Calculated properties

compound & symmetry & theory & mean atomic volume [Å³/atom] & experimental value \\
\hline
LaAuSb2 & P4/nmm & r2SCAN+rVV10 & 26 & volume 25.66 Å³/atom (diffraction) \\
Ti$_2$Nb$_3$Ge$_3$ & P3, #143 & LDA & 16 & - \\
Hf$_2$Tl$_2$B & P-3m1, #164 & r2SCAN & 20 & - \\
UPb$_3$ & Pm-3m, #221 & r2SCAN & 29 & volume 27.49 Å³/atom (diffraction) \\
TlSbO2 & Cc & r2SCAN & 21 & - \\
SrSm2Al2O7 & I4/mmm & r2SCAN & 11 & - \\
LiLa$_2$CCl$_2$ & P-3m1, #164 & r2SCAN & 22 & - \\
B2 NbRu & Pm-3m & r2SCAN & 16 & volume 16.14 Å³/atom (diffraction) \\